Calculated properties

crystal & symmetry & functional & net magnetization [Bohr magnetons per atom] & measured \\
\hline
CoCu5Al & I4mm & DFT-LDA & 0.0 & - \\
Fe3Sn & Pm-3m & r2SCAN meta-GGA & 2.0 & Fe3Sn (P63/mmc): saturation moment per atom 1.7 μB (single crystal, 2 K, SQUID magnetometry) \\